PbSnHf2O6 (space group P4/mmm), at 9 GPa / DFT (PBEsol) / lattice parameter a: 4.040 angstrom / c lattice constant: 8.080 angstrom / crystal density: 9.809 g/cc / mean nearest-neighbor separation: 2.185 angstrom / shortest Sn–X distance (X in the first shell): 2.849 angstrom / first-shell Sn bond distance (max.): 2.857 angstrom
Ag3Ni2In (space group P-6m2), +2% biaxial strain in the (0001) plane, other dimensions held / DFT (PBEsol) (remark: doubtful) / E(ε) − E(0): 9.523 meV atom⁻¹
Hf2Zr3O10 (space group R-3m), -2% uniaxial strain along [0001] / PET-MAD-S 1.6 (machine-learned potential) / E(ε) − E(0): 3.135 meV atom⁻¹ / uniaxial stress σ (positive in tension): -4.638 GPa
cubic NbN / DFT (r2SCAN) (remark: without LO-TO splitting) / ω_max(Γ): 354 1/cm
Cu2GaScSe4 (space group I-4) / PET-OMat-S (machine-learned potential) (remark: without LO-TO splitting) / ω_max(Γ): 271 1/cm
TaW (space group R-3m) / DFT (PBEsol) / D(E) averaged from about 0.2 eV below to about 0.2 eV above EF: 1.098 states/eV per atom / average vF: 5.071 10⁵ m/s / energy difference ΔE with respect to the Cmmm phase: 470.3 meV atom⁻¹
LiAgCl2 (space group R-3m) / DFT (LDA) / orientationally averaged effective hole mass (harmonic average): 0.876 m_e / GH: 14.33 GPa / Young's modulus (Voigt–Reuss–Hill average): 39.13 GPa / C11: 65.07 GPa / C12: 31.71 GPa
AgPbF6 (space group P-1) / DFT (PBEsol) / D(E) averaged from about 0.2 eV below to about 0.2 eV above EF: 0.514 states/eV per atom
Al2Ga3N5 (space group R3m) / DFT (PBEsol) / computed smallest direct gap: 2.285 eV; vs expt.: Al0.4Ga0.6N (alloy, wurtzite, P63mc): band gap = 4.22 eV (film, 295 K, optical transmission)
RbNaH2O2 (space group Pm), -1% uniaxial strain along [001] / SevenNet-0 (machine-learned potential) / E(ε) − E(0): 0.152 meV atom⁻¹ / uniaxial stress σ (positive in tension): -0.286 GPa
SnMgGe2N4 (space group Cm) / vdW-DF / CBM effective mass: 0.59 m_e
Pb2GeSe3 (space group P3m1), P3m1 order with 17% unlike pairs / DFT (PBEsol) (remark: doubtful: the cells may differ in a second way, such as a distortion that only some of them made, so their differences needn't come from the stated change) / mean nearest-neighbor separation: 2.936 angstrom
AuCuO (space group Cmme), at 3 GPa / DFT (LDA) (remark: doubtful) / computed E_gap: 0.20 eV
pyrochlore Cd2Ta2O7, +3% uniaxial strain along [110], other dimensions held / GLLB-SC / computed smallest direct gap: 4.386 eV
HfW2VSi4 (space group Pm) / DFT (r2SCAN) / crystal density: 10.06 g/cc / mean nearest-neighbor separation: 2.490 angstrom / lattice parameter a: 5.994 angstrom / cell length b: 4.036 angstrom / c lattice constant: 9.684 angstrom / β angle of the conventional unit cell: 90.14 degrees
Al7As4Sb3 (space group R3m), -0.5% biaxial strain in the (0001) plane / DFT (PBE) / CBM effective mass: 0.09 m_e